At the rigid-ion Morse (force field) level, Mg4Zn3O7 in C2/m (C2/m order with 52% unlike pairs) (remark: without LO-TO splitting) shows a highest zone-center phonon of 684 cm-1.

According to PET-MAD-S 1.6 (machine-learned potential), orthorhombic cadmium zinc telluride (Cd<sub>2</sub>ZnTe<sub>3</sub>) in No. 44 (-3% biaxial strain in the (010) plane, other dimensions held) (remark: without LO-TO splitting) has a highest zone-center phonon of 192 cm-1.

At the PET-OMat-S (machine-learned potential) level, orthorhombic cesium iron sulfide (Cs<sub>2</sub>FeS<sub>2</sub>) in No. 72 (remark: without LO-TO splitting) shows a highest zone-center phonon of 297 cm-1.

At the DFT-PBEsol level, Ni5AuZn6 in Pmmm (remark: without LO-TO splitting) shows a highest zone-center phonon of 254 cm-1.

In the lab, WSe2 (P63/mmc) shows a highest zone-centre phonon of 310 cm⁻¹ (resonant Raman scattering). At the r²SCAN+D3(BJ)-ATM level, 2H-tungsten diselenide in No. 194 (remark: without LO-TO splitting) shows a highest zone-center phonon of 310 cm-1.

At the DFT-PBE level, cubic Co-Cu-Al compound CoCuAl<sub>2</sub> in No. 225 (remark: without LO-TO splitting) shows a highest zone-center phonon of 316 cm-1.

At the DFT-PBE level, trigonal ordered Ba<sub>0.5</sub>Ca<sub>0.5</sub>Si<sub>2</sub> in No. 164 (remark: without LO-TO splitting) shows a highest zone-center phonon of 410 cm-1.

According to Stillinger-Weber (force field), CdHgSTe in R3m (+3% biaxial strain in the (0001) plane) (remark: without LO-TO splitting) has a highest zone-center phonon of 311 cm-1.

According to DFT (LDA), cubic Zr-Cd compound ZrCd<sub>2</sub> in No. 227 (remark: without LO-TO splitting) has a highest zone-center phonon of 261 cm-1.

At the DFT (r2SCAN) level, cubic RbCaF<sub>3</sub> (rubidium calcium fluoride) in No. 221 (remark: without LO-TO splitting) shows a highest zone-center phonon of 417 cm-1.

At the GFN1-xTB (tight binding) level, Ga4P3Sb in R3m (on the lattice of In4P3Sb) (remark: without LO-TO splitting) shows a highest zone-center phonon of 257 cm-1.

At the DFT (r2SCAN) level, monoclinic Hf-V-Mo compound HfVMo<sub>2</sub> in No. 10 (remark: without LO-TO splitting) shows a highest zone-center phonon of 267 cm-1.